[HSE06] NbSmSr₂O₆ (space group P2₁/c, #14) (remark: 4f levels left out): calculated minimum direct band gap = 4.91 eV
[r2SCAN+rVV10] ordered CsSrSb₀.₅P₀.₅ (space group P4mm, #99): P 3p orbital occupancy per atom = 4.9, P 3p-band center vs. VBM (occupied states) = -0.56 eV
[r2SCAN+rVV10] CeLi₂KSb₂ (space group P3̄m1, #164): electron density-of-states effective mass = 2.9 m_e, 300 K effective density of conduction-band states N_C = 1.3e+20 cm^-3, energy offset of the next same-spin conduction band = 0.00 eV, hole density-of-states effective mass = 22 m_e, valence-band effective DOS at 300 K = 2.6e+21 cm^-3, separation of the two highest valence bands in the VBM spin channel = 0.25 eV
[r2SCAN] Ni₁₉Ge₁₂ (space group C2, #5): volume = 12.3 Å^3/atom
[r2SCAN] Zr₂Si (space group Pnma, #62): Zr 4d orbital occupancy per atom = 3.1, mean energy of the filled zirconium 4d states measured from the Fermi level = -1.58 eV, Si 3p orbital occupancy per atom = 3.1, mean energy of the filled silicon 3p states measured from the Fermi level = -2.61 eV
[r2SCAN+U shifted to the HSE06 gap] CrMnLiF₆ (space group P3̄1c, #163): zero-frequency electronic refractive index = 1.52, high-frequency dielectric constant = 2.30, optical constant n at 589 nm = 1.53, long-wavelength refractive-index anisotropy = 0.040, Δn at 589 nm = 0.042, constringence = 63
[r2SCAN] Ga₄PdLa₅ (space group P4/mmm, #123): Fermi-level density of states = 0.45 per eV per atom
[r2SCAN] luzonite-type In₀.₂₅Ga₀.₇₅P (space group P4̄3m, #215): bulk-to-shear modulus ratio = 1.65, longitudinal speed of sound = 5.86 km s⁻¹, shear wave velocity = 3.39 km s⁻¹, Debye-averaged speed of sound = 3.77 km s⁻¹, Debye temperature (Θ_D) = 403 K, κ_L,min = 0.91 W m⁻¹ K⁻¹
[r2SCAN] RbCd2GaO4 (space group I-42m): mean Bader charge on rubidium atoms = 0.81 e, mean Bader charge on cadmium atoms = 1.23 e, mean Bader charge on gallium atoms = 1.88 e, mean Bader charge on oxygen atoms = -1.28 e
[r2SCAN shifted to the HSE06 gap] calcite CaCO3 (space group R-3c): zero-frequency electronic refractive index = 1.61, high-frequency dielectric constant = 2.60, optical constant n at 589 nm = 1.63, long-wavelength refractive-index anisotropy = 0.167, Δn at 589 nm = 0.175, constringence = 67; vs observed: refractive index = 1.63 (average, white pigment), electronic permittivity = 2.17 (along c, infrared reflectance), size of the birefringence = 0.172 (calcite, optically negative)
[r2SCAN+rVV10] C4H10ClNO (space group P-1): G = 6.1 GPa, Young's modulus E = 16.0 GPa, lateral contraction ratio ν = 0.32, ρ = 1.38 g/cm3, bulk modulus under hydrostatic loading = 12.6 GPa, A_U = 2.6
[r2SCAN+rVV10 shifted to the HSE06 gap] Cd₅GeCl₁₂ (space group C2/m, #12): direct optical absorption onset E_onset at 1 μm⁻¹ = 4.16 eV, calculated absorption edge offset above E_g = 0.19 eV, direct optical absorption onset E_onset at 10 μm⁻¹ = 5.03 eV, coefficient of direct absorption for 589 nm light = 0.00 per μm, ideal solar conversion efficiency of a 0.5 micron thick PV cell without phonon-assisted absorption = 0.0 %